| crystal | space group | case | experimental value | method | result |
|---|---|---|---|---|---|
| orthorhombic BiCuSCl2 | Cmc21 | - | BiCuSCl2 (orthorhombic Cmcm): band gap = 1.25 eV (powder, UV-vis-NIR diffuse reflectance) | HSE06 | calculated least direct gap 1.67 eV; density 5.53 g/cm³; energy above competing phases 27 meV/atom |
| rock-salt silver(II) oxide | - | element: O, hole: whole | - | r2SCAN, with a whole hole | first inflection of the O K edge with a whole hole 527.9 eV; first peak of the O K edge with a whole hole 528.4 eV; cross-section at the first peak of the O K edge with a whole hole 0.804 Mb; tallest peak of the O K edge with a whole hole 537.3 eV |
| Ba2IrHg | Fm-3m | - | - | a learned potential, which relaxed it where DFT didn't | volume, as a learned potential alone relaxes it 29.07 Å³ per atom; formation energy, as a learned potential alone relaxes it -0.185 eV per atom; energy above rivals, as a learned potential alone relaxes it 191 meV per atom |
| cubic Ca2Pd | Fm-3m | - | - | PBE | density 3.49 g/cm³; energy above competing phases 57 meV/atom; cohesive energy 3.00 eV/atom; states at Fermi level 0.39 per eV per atom |
| tetragonal PbTh2N2 | I4/mmm | - | - | r²SCAN | calculated band gap 0.00 eV |
| tetragonal Li2MgIn4 | P4/mmm | - | - | r²SCAN | magnetic moment 0.00 μB per atom |
| cubic CoAsTe | P213 | - | - | the learned potential PET-OMATPES, at its own relaxed structure and not DFT's | volume in a learned potential, at its own relaxed structure 17.82 Å³ per atom; formation energy in a learned potential, at its own relaxed structures -0.222 eV per atom; energy above rivals in a learned potential, at its own relaxed structures 32 meV per atom |
| tetragonal Lu2Al | I4/mcm | - | - | r2SCAN+rVV10 | largest atomic moment 0.14 μB; magnetisation 0.12 T; size of the spin polarisation at Fermi level 1 %; lead of parallel spins over the best other order 5 meV per magnetic atom |